First-principles data

Experiment gives Na2MnGe2Se6 (I4/mcm) a volume of 26.19 Å³/atom (153 K, diffraction). Within optB86b-vdW, Na2MnGe2Se6 (I4/mcm) is found to have a volume of 26 Å³ per atom.
Experimentally, EuO (Fm-3m) has a volume of 17.01 Å³/atom (diffraction). Within DFT-r2SCAN, EuO (Fm-3m) is found to have a volume of 16 Å³ per atom.
In the lab, Cs2HgSn3Se8 (P212121) shows a volume of 33.20 Å³/atom (293 K, diffraction). Cs₂HgSn₃Se₈ (P2₁2₁2₁) was studied in rVV10, where its volume equals 34 Å³ per atom.
When LaC2 (I4/mmm) is measured, the volume is 16.95 Å³/atom (diffraction). Within MACE-MPA-0 (a learned potential that was trained on PBE), at its own relaxed structure and not DFT's, tetragonal LaC2 (I4/mmm) is found to have a volume of 17 Å³ per atom.